First-principles data

FeZnCr<sub>4</sub>O<sub>8</sub> [No. 8]
functional: DFT-r2SCAN
largest spin moment on one atom: 3.590 μB

Ba2TiRuO6 [P4/mmm]
functional: rSCAN
remark: doubtful
largest spin moment on one atom: 1.407 μB

HfMnPt [No. 190]
functional: DFT-PBE
largest spin moment on one atom: 3.310 μB

MnO2 [Fd-3m]
functional: revTPSS
remark: not the ground state
largest spin moment on one atom: 2.844 μB
experiment: MnO2 (P42/mnm): ordered moment 2.34 μB (for Mn)

NaFe<sub>4</sub>As<sub>12</sub> [No. 204]
functional: DFT-PBE
largest spin moment on one atom: 0.720 μB

manganese metavanadate [No. 12]
functional: DFT-r2SCAN
largest spin moment on one atom: 4.343 μB

nickel(II) fluoride, 2D form
functional: DFT-PBEsol
largest spin moment on one atom: 1.677 μB

CsVBr<sub>3</sub> [No. 194], under biaxial strain of +3% in the (10-10) plane
functional: HSE06+D3(BJ)
remark: not the ground state
largest spin moment on one atom: 2.564 μB
experiment: unstrained CsVBr3 (CsNiCl3 type, P63/mmc): ordered moment 1.87 μB (for V, neutron diffraction)

Rb<sub>3</sub>Gd<sub>2</sub>Cl<sub>9</sub> [No. 164]
functional: PBE+U
largest spin moment on one atom: 6.850 μB

Sr3ZrTiRuO9 [P3m1]
functional: LDA+U
largest spin moment on one atom: 1.347 μB

Cs<sub>4</sub>PbNi<sub>3</sub>F<sub>12</sub> [No. 166]
functional: DFT-r2SCAN
largest spin moment on one atom: 1.750 μB

Sr<sub>2</sub>CuNi<sub>2</sub>O<sub>5</sub> [No. 65]
functional: DFT-r2SCAN
largest spin moment on one atom: 0.390 μB

vanadium(III) oxychloride [No. 59], under biaxial strain of -0.8% in the (001) plane
functional: LAK
largest spin moment on one atom: 1.863 μB
experiment: VOCl (Pmmn): ordered moment 1.3 μB (for V, roughly, at 2 K, by neutron diffraction, on a powder)

Sr<sub>2</sub>CaCr<sub>2</sub>O<sub>7</sub> [No. 63]
functional: DFT-r2SCAN
largest spin moment on one atom: 1.990 μB

SrFe<sub>2</sub>P<sub>2</sub>O<sub>8</sub> [No. 148]
functional: DFT-r2SCAN
largest spin moment on one atom: 3.660 μB

NaCrSe2 [R-3m]
functional: PW91
largest spin moment on one atom: 3.286 μB
experiment: ordered moment 2.3 μB (for Cr, neutron diffraction)